Calculated properties

| compound | space group | system | experiment | method | remark | result |
|---|---|---|---|---|---|---|
| FeGa15Si16O48 | P31m | - | - | HSE06 | - | computed band-gap energy 2.80 eV |
| AgSbTe | C2/m | (201) surface | - | r²SCAN | - | surface energy γ 0.21 J/m^2 |
| Sc2GeO5 | C2/c | - | - | r²SCAN | - | r2SCAN-calculated ε_inf 3.67 |
| NiLa2Sb2 | P63/mmc, hexagonal | - | - | r²SCAN | - | crystal density 6.84 g/cm³; energy relative to competing phases 53 meV per atom; E_coh per atom 4.69 eV/atom; DOS at EF 0.17 per eV per atom |
| Sn2Hf5N3 | R-3m, rhombohedral | - | - | r²SCAN | - | computed band-gap energy 0.00 eV |
| CaPtGa | Pnma | - | - | r²SCAN | - | computed band-gap energy 0.00 eV |
| BiAs | R3m, rhombohedral | - | - | r2SCAN+D4 | - | enthalpy of formation -0.04 eV/atom |
| TaAgRb2S4 | Fddd, orthorhombic | - | - | r²SCAN | - | r2SCAN-calculated ε_inf 3.85 |
| Fe8Co3ZnO16 | P1, triclinic | - | - | r2SCAN+U | - | mean atomic volume 10.6 Å3/atom |
| CaCrO4·H2O | Pbca, orthorhombic | - | volume 11.57 Å³/atom (diffraction) | PBE0 | - | mean atomic volume 11.5 Å3/atom |
| chalcopyrite CdSiAs2 | - | - | formation enthalpy -74.5 kJ/mol | r2SCAN+D4 | - | enthalpy of formation -0.20 eV/atom |
| CuSrP(10-12) slab | P63/mmc, hexagonal | - | - | r²SCAN | - | ionization potential 2.93 eV |
| Ga6La4O15(110) slab | Ima2, orthorhombic | - | - | r²SCAN | perhaps lowered by a distortion | surface energy γ 1.35 J/m^2 |
| ordered Mg0.75Cd0.25Se | P-43m, cubic | substitutional Tl impurity at the Cd site | - | r2SCAN+rVV10, against HSE06's band edges | - | EC − ED 1.10 eV; acceptor level above the VBM 2.44 eV; distance of the deepest charge transition level from the closer band edge 1.10 eV |
| CeThCN | P4/mmm | (110) surface | - | the study of adsorption in HSE06+D4 (starting from r2SCAN's structures) | - | adsorption energy of oxygen from HSE06 with the D4 dispersion correction -1.41 eV |
| Ge3Te4 | R-3m, rhombohedral | - | - | r2SCAN+rVV10 | - | sliding energy barrier 1.68 meV Å⁻²; energy barrier for interlayer sliding at the more resistant gap if two exist 1.68 meV Å⁻² |